rhombohedral Mn2PF [R-3m, no. 166] by PBEsol -> net spin moment 0.00 Bohr magnetons per atom
AuCu3-type ThSn3 [Pm-3m, no. 221] by PBEsol -> softest optical mode frequency at q = 0 (negative if unstable) 78.49 cm⁻¹
monoclinic Re2S3Se [Pm, no. 6] by PBE+D3(BJ) -> calculated E_gap 0.00 eV
monoclinic ZrO2 [C2/m, no. 12] by r2SCAN -> effective mass of electrons 2.25 m₀
Hg2ZnTe3 [C2] by PET-OMat-S (machine-learned potential) -> compression modulus 17 GPa
tetragonal PtMn [P4/mmm, no. 123], +1.5% shear deformation between [100] and [001] by PBE -> net spin moment 0.00 Bohr magnetons per atom
1T-SnSe2 [P-3m1, no. 164] by HSE06@PBE -> calculated E_gap 0.92 eV; vs measured: band gap 1.21 eV (1T layered hexagonal (trigonal), 77.6 K, scanning tunneling spectroscopy)
rhombohedral PbSiPAs [R3m, no. 160] by LDA -> Fermi-surface average of vF 10.77 10⁵ m/s